Computed values

Calculations on CoPtAs (space group F-43m, No. 216) (at the lattice parameters of CoNiAs) with rSCAN yield a DOS within ~0.2 eV of E_F of 0.474 states/eV per atom, a Fermi-surface average of v_F of 4.725 10⁵ m/s, a spin polarisation near the Fermi level of 55.04 % and a maximum local spin moment of 0.435 μB.

Measurements on unstrained Ba2YNbO6 (Fm-3m) find a band gap of 3.8 eV (powder, diffuse reflectance). Calculations on Ba2YNbO6 (barium yttrium niobate) (space group Fm-3m, No. 225) ((001) in-plane biaxial strain of +2.4%) with AM05 yield a calculated E_g of 2.76 eV.